DFT results

We ran DFT-HSE06 on CaTe4Tl2 in Cccm, No. 66 (on the lattice of CaIn2Te4) and found that its calculated band gap is 0.27 eV.

When KS2Sc in R-3m, No. 166 is calculated with SOGGA (remark: without LO-TO splitting), the top zone-centre optical mode is 335 cm-1.

We ran SevenNet-0 (machine-learned potential) on MoN2Zn in P63/mmc, No. 194 (+1% biaxial strain in the (0001) plane) and found that its strain energy Es is 2.901 meV/atom and its average in-plane normal stress (+ tensile, − compressive) is 4.593 GPa.

We ran DFT-PBEsol on CaHe2ZrF6 in Fm-3m and found that its isotropic Poisson ratio (VRH) is 0.320, its polycrystalline longitudinal elastic wave velocity vl is 5.808 km s⁻¹, its transverse acoustic velocity vT in polycrystalline form is 2.988 km s⁻¹ and its Debye temperature from elastic constants is 399.8 K.

We ran DFT-PBEsol on As2Ga5InP4 in P1, No. 1 (remark: without LO-TO splitting) and found that its top zone-centre optical mode is 373 cm-1.

When CuAl in Pmmn (on the lattice of AgAl) is calculated with DFT (LDA), the electronic DOS in a window of about ±0.4 eV centered on the Fermi energy is 0.342 states/eV per atom.

When PdRhSc2 in P4/mmm, No. 123 is calculated with DFT-PBEsol, the ρ(300 K) is 9.1 μΩ·cm.

We ran BEEF-vdW on AlBa2Cd2GaZn4 in Amm2, No. 38 and found that its enthalpy of formation is -0.25 eV per atom.

We ran DFT-r2SCAN on In2GaP3 in I-4m2 (-0.75% biaxial strain in the (001) plane) and found that its strain component in the direction normal to (001) is 0.743 %.

When α-germanium telluride in R3m, No. 160 (-1.6% biaxial strain in the (10-10) plane) is calculated with DFT-r2SCAN, the atomic volume is 27.3 Å3/atom. In the lab, unstrained GeTe (Fm-3m) shows a volume of 26.81 Å³/atom (diffraction).

We ran MACE-MPA-0 (machine-learned potential) on CLiNiRh2 in P4/mmm, No. 123 and found that its softest optical mode frequency at q = 0 (negative if unstable) is 75.60 cm-1.

We ran PET-OMat-S (machine-learned potential) on MgPRb in P4/nmm, No. 129 and found that its second-order elastic constant C44 is 13.11 GPa, its isotropic Poisson ratio (VRH) is 0.208, its polycrystalline longitudinal elastic wave velocity vl is 4.095 km s⁻¹, its transverse acoustic velocity vT in polycrystalline form is 2.486 km s⁻¹ and its Debye temperature from elastic constants is 271.1 K.

When BaAs2Sb in C2/m is calculated with MACE-MPA-0 (machine-learned potential), the softest optical mode frequency at q = 0 (negative if unstable) is 27.89 cm-1.

When Ti4SiC2S in P-6m2 is calculated with PET-OMat-S (machine-learned potential), the G_VRH is 118.6 GPa, the VRH Young's modulus is 289.1 GPa, the second-order elastic constant C11 is 300.0 GPa, the second-order elastic constant C12 is 91.39 GPa, the second-order elastic constant C13 is 104.7 GPa and the second-order elastic constant C33 is 343.5 GPa.

When Ag2GaBTeSe3 in P1 is calculated with optB88-vdW (remark: doubtful: it includes the strain energy of another functional's geometry), the enthalpy of formation is -0.17 eV per atom.

When AgAl2Co2 in Cm, No. 8 is calculated with DFT-r2SCAN, the magnetic moment per atom is 0.59 μB/atom.